{"compound": "Ta3VO10", "space_group": "#6", "system": "pressurized to 3 GPa", "method": "HSE06", "calculated E_g [eV]": 2.35}
{"compound": "HfSi3O8", "space_group": "#143", "system": "at the lattice parameters of GeSi3O8", "method": "HSE06@PBE", "calculated E_g [eV]": 6.90}
{"compound": "Hf2TiNb4N7", "space_group": "#44", "system": "+2.25% shear, axes [100] and [001]", "method": "MS2", "calculated E_g [eV]": 0.00}
{"compound": "WC", "space_group": "#194", "expt.": "WC (P-6m2): band gap 0 eV (a metal, no gap)", "method": "MS2", "calculated E_g [eV]": 0.00}
{"compound": "SnGe2O6", "space_group": "#15", "system": "-0.5% biaxial strain parallel to (001)", "method": "HSE06@PBE", "calculated E_g [eV]": 4.10}
{"compound": "zinc-blende CdTe", "space_group": "#216", "expt.": "band gap 1.45 eV (cubic)", "method": "GW (G₀W₀@LDA)", "calculated E_g [eV]": 1.15}
{"compound": "SnSi3", "space_group": "#160", "system": "at the lattice parameters of GeSi3", "method": "PBE", "calculated E_g [eV]": 0.00}
{"compound": "hexagonal diamond Si", "space_group": "P63/mmc", "expt.": "band gap 1.2 eV (4-layer polytype, optical transmission)", "method": "GW (G₀W₀@PBE)", "calculated E_g [eV]": 0.93}
{"compound": "InGa2N3", "space_group": "P3m1", "method": "LDA", "calculated E_g [eV]": 0.51}
{"compound": "HfOsSi", "space_group": "#189", "method": "r2SCAN", "calculated E_g [eV]": 0.00}
{"compound": "LiSn2SbBr8", "space_group": "#99", "method": "rev-vdW-DF2", "calculated E_g [eV]": 0.00}
{"compound": "AlIn3O6", "space_group": "#146", "system": "-1.6% biaxial strain parallel to (0001)", "method": "HSE03", "calculated E_g [eV]": 3.05}